Computed values

When Cs2Te3Ti (C2/m) is calculated with GGA-PBE, the net magnetic moment is 0.00 μB/atom.
We ran r²SCAN+rVV10 on AcBr7Sn2 (C2/c) and found that its density is 4.99 g/cm³, its energy above competing phases is 57 meV/atom and its cohesive energy is 3.51 eV/atom.
We ran r²SCAN on GeLuV (P4/nmm) and found that its formation energy is -0.64 eV/atom.
We ran HSE on cerussite (PbCO3) (Pnma) and found that its calculated band gap is 4.49 eV. Experiment gives it a band gap of 4.4 eV.
We ran r²SCAN on Bi2Ce6Co (P21/c) and found that its net magnetic moment is 1.16 μB/atom.
When OsReSc (Cmcm) is calculated with r²SCAN, the density is 13.88 g/cm³, the energy above competing phases is -29 meV/atom, the cohesive energy is 6.99 eV/atom and the states at Fermi level is 0.62 per eV per atom.
We ran r²SCAN+rVV10 on Tl2HgSnTe4 (C222) and found that its volume is 34.6 Å³/atom. Measurements on Tl2HgSnTe4 (I-42m) find a volume of 31.54 Å³/atom (175 K, diffraction).
When Ni2SnZr2 (P4/mbm) (non-spin-polarized) is calculated with r²SCAN, the bulk modulus is 146 GPa.
We ran GGA-PBE on BrK3MnTe4 (I4/mcm) and found that its formation energy is -0.69 eV/atom.
We ran r²SCAN on gadolinia (Pnma) and found that its volume is 13.5 Å³/atom. As measured, Gd2O3 (Ia-3) has a volume of 15.80 Å³/atom (293 K, diffraction).
When trisodium phosphate (I-42m) is calculated with r²SCAN, the volume is 13.5 Å³/atom.
When Fe5NiPt2 (P-4m2) is calculated with r²SCAN, the density is 11.58 g/cm³, the energy above competing phases is 45 meV/atom, the cohesive energy is 5.10 eV/atom and the states at Fermi level is 0.54 per eV per atom.